orthorhombic GeSe (-3% biaxial strain in the (001) plane) was studied in rev-vdW-DF2, where its average volume per atom equals 23.2 Å³/atom. Measurements on unstrained GeSe (Pnma) find a volume of 22.57 Å³/atom (diffraction).

Within r2SCAN meta-GGA, Al3Ga3N4Sb2 in P3m1, No. 156 is found to have an average volume per atom of 16.1 Å³/atom.

Within HSE06 hybrid DFT, YCo2Si2 (yttrium cobalt silicide) in I4/mmm, No. 139 (at 20 GPa) is found to have an electronic density of states near the Fermi level (within about 0.2 eV) of 0.221 states/eV per atom.

Within DFT (PBEsol), Nb2MoNi in Fm-3m is found to have a lowest q = 0 optical phonon frequency ν_opt (minus sign if imaginary) of 159.4 cm⁻¹.